{"formula": "Li2 Nb2 S1 Se3", "sg": "P3m1", "xc": "PBEsol+DMFT", "theoretical band gap [eV]": 0.73}
{"formula": "Al4P2AsSb", "sg": "Pmm2", "xc": "PET-MAD-S 1.6 (machine-learned potential)", "remark": "without LO-TO splitting", "top zone-centre optical mode [1/cm]": 400}
{"formula": "chalcopyrite CuInSe2", "sg": "I-42d", "case": "-1.6% uniaxial strain along [110]", "xc": "DFT (PBEsol)", "remark": "without LO-TO splitting", "top zone-centre optical mode [1/cm]": 214, "experiment": "unstrained CuInSe2 (I-42d): highest zone-centre phonon = 212 cm⁻¹ (unpolarised far-infrared reflectivity)"}
{"formula": "Ga1 Rb1 Te2", "sg": "I4/mcm", "xc": "rVV10", "remark": "without LO-TO splitting", "top zone-centre optical mode [1/cm]": 207}